AgCu2 [Cmcm, no. 63], under +1.5% shear between [100] and [010]
functional: r²SCAN
average distance from each atom to its closest neighbor: 2.519 Å
minimum distance from Cu to its nearest neighbors: 2.475 Å
longest Cu bond length in the first coordination shell: 3.124 Å

MAX-phase CGaV2, biaxial ε_∥ = +1.2%, (10-10) plane
functional: HSEsol
theoretical electronic band gap: 0.00 eV

Pb4SrTe5 [R-3m, no. 166], +1.6% (0001) biaxial strain, out-of-plane dimension fixed
functional: r²SCAN
average distance from each atom to its closest neighbor: 3.318 Å
minimum distance from Sr to its nearest neighbors: 3.371 Å
longest Sr bond length in the first coordination shell: 3.371 Å

PtSe4Ti [P2/m, no. 10]
functional: vdW-DF-C09
density of states N(E) averaged over approximately E_F ± 0.2 eV: 0.237 states/eV per atom

AgAl2Cu2Ni3 [Pmmm, no. 47], same cell size and shape as Pt3AgCu2Al2
functional: GGA-PBEsol
Debye temperature (elastic): 327.7 K

O8V2W [P1, no. 1]
functional: PET-OMat-S (machine-learned potential)
volume: 13.4 A^3/atom

C2NiO6Pb [R-3m, no. 166]
functional: GGA-PBEsol
harmonic average of the effective mass of holes over crystal directions: 3.074 m_e
largest local magnetic moment (spin contribution): 1.602 μ_B

Au3NbSeTe3 [R3m, no. 160]
functional: GGA-PBEsol
ρ: 8.236 g/cc
average distance from each atom to its closest neighbor: 2.594 Å
a-axis length: 8.568 Å
lattice parameter c: 10.90 Å
average nearest-neighbor distance at the 6-coordinate Au site: 2.798 Å

MgSc4Se8Zn [F-43m, no. 216], biaxial ε_∥ = +0.5%, (001) plane
functional: GGA-PBEsol
elastic strain energy: 0.209 meV atom⁻¹
mean in-plane normal stress in the tension-positive convention: 0.336 GPa

AlAuB4 [P6/mmm, no. 191], 9 GPa
functional: r²SCAN
a-axis length: 2.998 Å
lattice parameter c: 7.016 Å
ρ: 8.127 g/cc
average distance from each atom to its closest neighbor: 1.977 Å
minimum distance from Al to its nearest neighbors: 2.287 Å
longest Al bond length in the first coordination shell: 2.287 Å

Au2GaS3 [Cc]
functional: r²SCAN
formation enthalpy: -0.25 eV per atom

BSe [P63/mmc]
functional: r2SCAN+rVV10
density of states N(E) averaged over approximately E_F ± 0.2 eV: 0.174 states/eV per atom
⟨v_F⟩: 11.00 10⁵ m/s
Voigt–Reuss–Hill shear modulus: 89.26 GPa
Young's modulus (Voigt–Reuss–Hill average): 210.1 GPa
ΔE (vs. R3m phase): 1259 meV atom⁻¹
Poisson's ratio (Hill): 0.177

manganese aluminum germanide (MnAlGe) [Pmmn, no. 59], spin spiral with a rotation angle of 90°
functional: DFT-LDA
theoretical electronic band gap: 0.00 eV
experiment: MnAlGe (P4/nmm): band gap = 0 eV (metallic, no gap)

Pb2Se5Zn3 [R3m, no. 160], 3 GPa
functional: GGA-PBEsol
harmonic average of the effective mass of holes over crystal directions: 0.428 m_e

CuPbS3 [P21/m], on the lattice of CuGeS3
functional: vdW-DF-C09
remark: doubtful: a control may not isolate what it is meant to, or may not be quite as described
density of states N(E) averaged over approximately E_F ± 0.2 eV: 0.333 states/eV per atom

Cd2SeO [P-4m2]
functional: HSE
formation enthalpy: -0.82 eV per atom